First-principles data

With r2SCANh, we obtain for NaRbGe2O5 (space group P21/c) a net moment of 0.00 μB per atom.
With hybrid DFT (HSE06), we obtain for Hg36O38 (space group P1) a volume of 18.5 Å³ per atom.
With DFT (r2SCAN), we obtain for a hydrogen interstitial in NbZr2ScN4 (space group I-4m2) a binding energy of one added H atom of -1.64 eV, a volume that one added H atom takes up of 3.0 Å³ and a change of the cell's net moment with one H atom added of 0.00 μB.
With DFT (r2SCAN), we obtain for ScGe5Nb18S36 (space group P321) a density of 4.53 g/cm³, an energy above competing phases of 26 meV/atom, a cohesive energy of 5.27 eV/atom and a states at Fermi level of 0.31 per eV per atom.
With the study of a defect (r2SCAN, against HSE06's band edges), we obtain for a hydrogen interstitial in GaCsTe2 (space group C2/c) a defect's formation energy in mid-gap, under the growth that favours it of 1.81 eV.
Calculations on CdSr3B8S16 (space group P2) with hybrid DFT (HSE06) yield a calculated band gap with spin-orbit coupling of 2.79 eV.
Calculations on TaIn3Se4 (space group I-43m) with HSE06 with spin-orbit coupling where it matters, at 300 K yield a density-of-states mass of the holes in HSE06 of 5.15 mₑ.
With DFT-PBEsol, we obtain for Ga2Ti5 (space group Imma) a volume of 15.7 Å³ per atom.
With a hybrid's calculation of manganese's light (HSE06 ΔSCF on r2SCAN+U's structure, scaled to measurement), we obtain for La7Mg5Hf3TaO24 (space group P1) (ion: Mn2+) an energy of Mn²⁺'s emission of 2.06 eV.
With DFT (r2SCAN), we obtain for Ir4NdCsSi4 (space group P4/nmm) (remark: 4f moments left out) a net moment of 0.00 μB per atom.
With r2SCAN+rVV10, we obtain for Na3Al2H6F3 (space group P63/m) an energy of formation of -1.25 eV per atom.
With DFT (r2SCAN), we obtain for Pm2Ti2O7 (space group P21) a density of 6.13 g/cm³.
Calculations on Nb4Ti4Ba6O19 (space group Cm) with DFT (r2SCAN) yield a density of 6.19 g/cm³, an energy above competing phases of 32 meV/atom, a cohesive energy of 6.48 eV/atom and a states at Fermi level of 0.07 per eV per atom.
Calculations on Ga5Al3GeO14 (space group R3) with DFT (r2SCAN) yield an energy of formation of -2.40 eV per atom.
Calculations on NaZr3O2N2 (space group R-3m) with DFT (r2SCAN) yield a volume of 12.2 Å³ per atom.
Calculations on TiSc3As4 (space group R-3m) with DFT (r2SCAN) yield a calculated band gap of 0.00 eV.
Calculations on interstitial H in AlTe (space group P63/mmc) with r2SCAN+rVV10, against HSE06's band edges yield a defect's donor level, below the conduction-band bottom of 0.83 eV, a defect's acceptor level, above the valence-band top of 0.64 eV, a defect's deepest level, from the nearer band edge of 0.64 eV and a formation energy of interstitial H⁺ at the valence-band top of 0.70 eV.
Calculations on NdKTe2 (space group R-3m) with hybrid DFT (HSE06) (remark: 4f levels left out) yield a calculated least direct gap of 2.74 eV and a calculated band gap with spin-orbit coupling of 1.63 eV.
Calculations on TaCu2RbSe4 (space group I-4m2) with hybrid DFT (HSE06) yield a calculated least direct gap of 2.83 eV.
Calculations on Mg2YLa3Te2Se6 (space group P21/c) with DFT (r2SCAN) yield a volume of 31.2 Å³ per atom.
With DFT (r2SCAN), we obtain for Mn5FeN2 (space group Cmmm) a volume of 11.7 Å³ per atom.
Calculations on a neutral strontium monovacancy in BeIr2SrB (space group I4mm) (at the Sr-rich extreme) with DFT (r2SCAN) yield a defect formation energy of 3.49 eV.
Calculations on NiLa2Si2(010) (space group Cmcm) with RPBE yield an adsorption energy of whole N2 in RPBE of -1.27 eV.
Calculations on Pb2Cu5Hf8(001) (space group P4/mmm) with DFT (r2SCAN) (remark: on (001), next to Pb) yield a barrier to splitting gaseous H2 in r2SCAN of 1.67 eV, an energy of H2's fragments side by side in r2SCAN of 1.36 eV and a transition-state energy for splitting H2 in r2SCAN of 1.67 eV.